Simulation summary

Calculations on the (111) surface of Ni [Fm-3m] (14.0 Å film) with DFT (PBEsol) yield a workfunction of 5.21 eV. Experiment gives the (111) surface of Ni (Fm-3m) a work function of 5.3 eV ((111) face).
With PBE+D3(BJ), we obtain for 3R-MoS2 [R3m] (under +1.5% of biaxial strain in the (0001) plane) a cell length a of 3.199 Å and a cell length c of 17.82 Å. In experiments on unstrained MoS2 (α (rhombohedral, hR3), R3m), a = 3.163, c = 18.37 Å.
With PET-MAD-S 1.6 (machine-learned potential), we obtain for ordered TiSi0.5Ge0.5 [C2/m] a ΔEf of -0.51 eV atom⁻¹.
With PBE+D3(BJ), we obtain for a sheet of HfSTe [P3m1] (1 layer) a mean nearest-neighbour (NN) spacing of 2.655 Å, a separation of the outermost nuclei along the surface normal of 3.226 Å and a cell length a of 3.758 Å.
With DFT (PBE), we obtain for the (11-20) surface of CdHgSeTe [R3m] (9.1 Å film) a mean nearest-neighbour (NN) spacing of 2.699 Å, a distance between the top and bottom atomic planes of the slab of 7.680 Å and a smallest interatomic separation of 2.641 Å.
Calculations on Al2CTe [R3m] with SevenNet-l3i5 (machine-learned potential) yield a bulk elastic modulus of 66 GPa.
Calculations on ZrSn3Se7S [Cm] with r2SCAN+D3(BJ) yield a D_calc of 5.513 g cm⁻³, a mean nearest-neighbour (NN) spacing of 2.652 Å, a cell length a of 13.20 Å, a unit-cell edge length b of 7.618 Å, a cell length c of 6.186 Å and a lattice parameter β (conventional cell) of 90.47 deg.
With DFT (PBEsol), we obtain for Fe2PtPd(110) [Pmmm] (8.7 Å film) a mean nearest-neighbour (NN) spacing of 2.596 Å, a distance between the top and bottom atomic planes of the slab of 6.513 Å and a smallest interatomic separation of 2.586 Å.
With rev-vdW-DF2, we obtain for a 2D sheet of gallium selenide (GaSe) [P-6m2] (2 layers) a calculated direct band gap of 1.427 eV. In the lab, bulk GaSe (ε, P-6m2) shows a smallest direct gap of 2.03 eV (single crystal, optical absorption).
Calculations on Sc2GaN3(10-10) [P-3m1] (10.9 Å film) with DFT (PBEsol) yield an IP of 4.40 eV.
With optB88-vdW, we obtain for ScAg2(001) [I4/mmm] (13.5 Å film) a density of electronic states g(E) within roughly 0.2 eV on either side of the Fermi level of 0.787 states/eV per atom.
With DFT (PBEsol), we obtain for the (100) surface of LaMnAs [P4/nmm] (10.0 Å film) a net spin moment of 0.58 μB per atom.
Calculations on ordered Sn0.25Si0.75C(11-20) [P3m1] (4.8 Å film) with DFT (PBEsol) yield a mean nearest-neighbour (NN) spacing of 1.858 Å, a distance between the top and bottom atomic planes of the slab of 3.593 Å and a smallest interatomic separation of 1.771 Å.
Calculations on the (110) surface of anatase (titanium dioxide) (6.7 Å film) with DFT (PBEsol) yield an IP of 6.54 eV. Experimentally, TiO2 (anatase, I41/amd) has an ionisation energy of 7.3 eV (valence band maximum relative to vacuum).
Calculations on a neutral Li interstitial defect (Li_i) in NbSi3C4 [P3m1] (32-atom cell, from the pure elements) with DFT-LDA (remark: doubtful: it includes the strain energy of another functional's geometry) yield an energy of formation of 0.46 eV.
Calculations on rock salt zirconium nitride with DFT (PBE) yield a cell length a of 4.594 Å, a D_calc of 7.209 g cm⁻³, a mean nearest-neighbour (NN) spacing of 2.297 Å and a mean interatomic distance between zirconium and its 6 nearest neighbouring atoms of 2.297 Å. Measurements on ZrN (Fm-3m) find a = 4.575 Å and a density of 7290 kg/m³ (theoretical pore-free density).
With HSE03, we obtain for a sheet of WS2 [P63/mmc] (2 layers) an EA of 3.81 eV. Experiment gives WS2 (R3m) an electron affinity of 3.62 eV (film, 1 layer, inverse photoemission with UPS).
With MACE-MPA-0+D3(BJ) (machine-learned potential), we obtain for Sn2S3Se [Cm] a ΔEf of -0.52 eV atom⁻¹.
Calculations on a 2D sheet of ordered Sn0.5Ge0.5Se0.25S0.75 with r2SCAN+rVV10 (remark: doubtful) yield an IP of 4.93 eV.
Calculations on Pb4C3Ge(11-20) [P3m1] (5.9 Å film) with DFT (PBE) yield a density of electronic states g(E) within roughly 0.2 eV on either side of the Fermi level of 0.351 states/eV per atom.
Calculations on a neutral Bi-on-Sb antisite in a sheet of SnBiSbS4 (28-atom cell) with HSE06@PBE yield a calculated max. energy gap near EF of 1.138 eV and a calculated energy separation between the highest filled and lowest empty states of 1.138 eV.
Calculations on Ca2SnP2Cl2 [Pm] with DFT-LDA yield a ΔEf of -1.29 eV atom⁻¹.
With DFT (PBEsol), we obtain for a neutral Sc-on-Ta antisite in ScTaB4 [Pmmm] (24-atom cell) a density of electronic states g(E) within roughly 0.4 eV on either side of the Fermi level of 0.149 states/eV per atom.
Calculations on ordered Rb0.5K0.5AlF4 [Cmmm] with DFT (PBEsol) (remark: doubtful: the cell and its end members may not have kept one structure) yield an enthalpy of mixing ΔH_mix from the P4/mbm end members KAlF4 and RbAlF4 of 1.085 meV per atom.